DFT results

r2SCAN50 gives ordered MgSe$_{0.2}$Te$_{0.8}$ (space group No. 119) a theoretical minimum direct energy gap of 5.361 eV.
HSE03 gives CsLi2BiBr6 (space group R-3) (-1% biaxial strain in the (10-10) plane) a theoretical minimum direct energy gap of 4.090 eV.
HSE06 gives CdSnF$_6$ (space group No. 225) (under 16 GPa pressure) a theoretical minimum direct energy gap of 6.103 eV.
DD-PBE0 predicts that Fr2Cs3RbH6 (space group Cm) has a theoretical minimum direct energy gap of 4.415 eV.
HSE06 predicts that ZrRhP (space group F-43m) has a theoretical minimum direct energy gap of 2.369 eV.
As measured, BaS (NaCl type, Fm-3m) has a smallest direct gap of 3.94 eV (single crystal, 2 K, direct gap at X point). HSE06 gives BaS (space group R3m) a theoretical minimum direct energy gap of 3.448 eV.
LC-ωPBE predicts that SrTiIrGa (space group No. 216) has a theoretical minimum direct energy gap of 6.045 eV.
In experiments on unstrained ScNbO4 (monoclinic wolframite-type, P2/c), the band gap is 4.8 eV (powder, UV-vis diffuse reflectance). LDA gives scandium niobate (space group No. 12) (lattice fixed to that of AlNbO$_4$) a theoretical minimum direct energy gap of 3.981 eV.
optB86b-vdW gives BeInAlTeSe$_3$ (space group No. 1) (under 6 GPa pressure) a theoretical minimum direct energy gap of 1.491 eV.
HSE06 predicts that CsScS$_2$ (space group No. 194) (-4.5% axial strain along [1$\bar{1}$00] at fixed cross-section) has a theoretical minimum direct energy gap of 3.365 eV, an energy difference ΔE with respect to the unstrained lattice of 15.60 meV atom⁻¹ and a σ$_{uniaxial}$ (tensile > 0) of -4.435 GPa.
HSE06 gives lanthanum zirconate (space group No. 12) a theoretical minimum direct energy gap of 5.765 eV.
Experimentally, CuSbS2 (Pnma) has a smallest direct gap of 1.6 eV (300 K, optical absorption). HSE06+D3(BJ) predicts that chalcostibite CuSbS2 (space group Pnma) has a theoretical minimum direct energy gap of 1.853 eV.
When KBiS2 (alloy, Fm-3m) is measured, the band gap is 1.23 eV (diffuse reflectance). PBEsol+D3(BJ) predicts that KBiS2 (space group R3m) has a theoretical minimum direct energy gap of 1.612 eV.
MS1 predicts that Ba$_2$CN$_2$O (space group No. 166) (lattice fixed to that of Sr$_2$CN$_2$O) has a theoretical minimum direct energy gap of 2.947 eV.
evGW0@r2SCAN gives B4NP2As (space group Cm) a theoretical minimum direct energy gap of 1.903 eV.
HSE06 gives hexagonal delafossite YCuO$_2$ ((10$\bar{1}$0) biaxial strain, ε$_∥$ = +1.6%, ε$_⊥$ = 0) a theoretical minimum direct energy gap of 4.132 eV.
Measurements on unstrained ZnS (zincblende, F-43m) find a band gap of 3.66 eV (300 K, direct). HSE06 gives zinc sulphide (space group No. 156) (-1% equibiaxial strain in (11$\bar{2}$0)) a theoretical minimum direct energy gap of 3.434 eV.
r2SCAN predicts that ordered K$_{0.25}$Rb$_{0.75}$SrBi (space group No. 107) (+3.6% equibiaxial strain in (001)) has a theoretical minimum direct energy gap of 1.190 eV.
LAK predicts that MgBe$_2$As$_2$ (space group No. 164) has a theoretical minimum direct energy gap of 3.010 eV.
HISS predicts that ordered Mg$_{0.5}$Zn$_{0.5}$SnAs$_2$ (space group No. 82) has a theoretical minimum direct energy gap of 1.347 eV and a hole effective mass (harmonic mean over directions) of 0.209 m0.
BLYP+SOC gives MgCd$_2$Se$_3$ (space group No. 186) a theoretical minimum direct energy gap of 0.941 eV.
PBEsol predicts that vacancy-ordered double perovskite Rb$_2$SeBr$_6$ (space group No. 225) has a theoretical minimum direct energy gap of 1.944 eV.
r2SCAN0 gives stannite Cu$_2$HgSiTe$_4$ (space group No. 121) a theoretical minimum direct energy gap of 1.585 eV.
SG4 gives CsCuC$_2$ (space group No. 123) (lattice fixed to that of RbCuC$_2$) a theoretical minimum direct energy gap of 1.397 eV.
When unstrained GaN (hexagonal, P63mc) is measured, the band gap is 3.4 eV. HSE06 gives rock-salt GaN (space group Fm-3m) (-2% uniaxial strain along [001]) a theoretical minimum direct energy gap of 4.113 eV.
PBEsol gives Ca4N2BrI (space group R-3m) a theoretical minimum direct energy gap of 2.337 eV.
r2SCAN gives aluminum monoselenide (space group No. 166) a theoretical minimum direct energy gap of 2.684 eV.
HISS predicts that In2Ga2BSb5 (space group I-4m2) (remark: doubtful) has a theoretical minimum direct energy gap of 0.327 eV.
In experiments on unstrained BaF2 (Fm-3m), the smallest direct gap is 11.0 eV (far-UV reflectance). HSE06 gives fluorite-type barium fluoride (-1.6% equibiaxial strain in (110)) a theoretical minimum direct energy gap of 8.944 eV.
PBE0 predicts that CsBr$_2$ (space group No. 12) has a theoretical minimum direct energy gap of 3.949 eV.
CAM-B3LYP+SOC gives Sn5S2Se3 (space group I4/mmm) (on the lattice of Pb5S2Se3) a theoretical minimum direct energy gap of 2.446 eV.
r2SCAN gives SrAg$_2$SiSTe$_3$ (space group No. 8) (lattice fixed to that of BaAg$_2$SiSTe$_3$) a theoretical minimum direct energy gap of 1.100 eV.